{"formula": "tetragonal Cs2VF2Br4", "sg": "I4/mmm", "xc": "MACE-MPA-0+D3(BJ) (machine-learned potential)", "remark": "doubtful: it relaxed to a cell whose proportions differ from the given one's by over 8%", "volume [Å³ per atom]": 32.4}
{"formula": "AgGaP2Se6", "sg": "C2", "xc": "rev-vdW-DF2", "volume [Å³ per atom]": 23.8, "observed": "AgGaP2Se6 (P-31c): volume 23.44 Å³/atom (diffraction)"}
{"formula": "monoclinic Sc3AlSe4Te2", "sg": "C2", "xc": "MACE-MPA-0 (machine-learned potential)", "volume [Å³ per atom]": 26.8}
{"formula": "monoclinic La3ScI4Br4", "sg": "Cm", "xc": "r²SCAN+D3(BJ)-ATM", "volume [Å³ per atom]": 36.5}
{"formula": "tetragonal ordered ZrSi0.5Ge0.5O4", "sg": "I-4m2", "xc": "MACE-MPA-0+D3(BJ) (machine-learned potential)", "volume [Å³ per atom]": 11.6}
{"formula": "SrNi2Mg3", "sg": "P6/mmm", "xc": "r²SCAN", "volume [Å³ per atom]": 20.6}
{"formula": "monoclinic Pt3Ag2", "sg": "C2/m", "xc": "PET-OMAD-S (machine-learned potential)", "volume [Å³ per atom]": 15.5}
{"formula": "tetragonal Pd3CuGa2", "sg": "P4/mmm", "xc": "GGA-PBEsol", "volume [Å³ per atom]": 13.8}
{"formula": "orthorhombic Ag2HgSnTe4", "sg": "Fmm2", "xc": "GGA-PBEsol", "volume [Å³ per atom]": 32.8}
{"formula": "rhombohedral CsIBr2", "sg": "R-3m", "xc": "r²SCAN", "volume [Å³ per atom]": 40.7}
{"formula": "trigonal AuAg", "sg": "P-3m1", "xc": "r²SCAN", "volume [Å³ per atom]": 17.4}
{"formula": "orthorhombic NiGe", "sg": "Pnma", "xc": "GGA-PBEsol", "volume [Å³ per atom]": 13.1, "observed": "volume 13.40 Å³/atom (diffraction)"}
{"formula": "FeCo2", "sg": "P-3m1", "xc": "PET-OMat-S (machine-learned potential)", "volume [Å³ per atom]": 11.3}
{"formula": "monoclinic AgAlSSe", "sg": "Cc", "xc": "r²SCAN", "volume [Å³ per atom]": 22.8}
{"formula": "orthorhombic ordered Si0.25Ge0.75O2", "sg": "P21212", "xc": "HSE", "volume [Å³ per atom]": 15.5}
{"formula": "Fe13Co3", "sg": "P4/mmm", "xc": "r²SCAN+rVV10", "volume [Å³ per atom]": 11.4}
{"formula": "Ca3HfZr2N6", "sg": "C2/m", "xc": "r²SCAN+rVV10", "volume [Å³ per atom]": 13.1}
{"formula": "M-type GdTaO4", "xc": "r²SCAN", "volume [Å³ per atom]": 12.6, "observed": "GdTaO4 (P2/c): volume 12.61 Å³/atom (diffraction)"}
{"formula": "monoclinic ordered Al0.5Ga0.5SI", "sg": "Pc", "xc": "HSE06+D3(BJ)", "volume [Å³ per atom]": 28.1}
{"formula": "hexagonal Ti6Sn2Pt", "sg": "P-62m", "xc": "PET-OMat-S (machine-learned potential)", "volume [Å³ per atom]": 18.3}
{"formula": "trigonal Ni7PtSn8", "sg": "P-3m1", "xc": "PET-OMat-S (machine-learned potential)", "volume [Å³ per atom]": 17.9}
{"formula": "tetragonal Sc5Sb4Se", "sg": "I4/m", "xc": "HISS", "volume [Å³ per atom]": 24.2}
{"formula": "orthorhombic La3InGe", "sg": "Fmmm", "xc": "MACE-MPA-0 (machine-learned potential)", "volume [Å³ per atom]": 29.8}
{"formula": "Cu2GaBS4", "sg": "Ama2", "xc": "PET-MAD-S 1.6 (machine-learned potential)", "volume [Å³ per atom]": 16.4}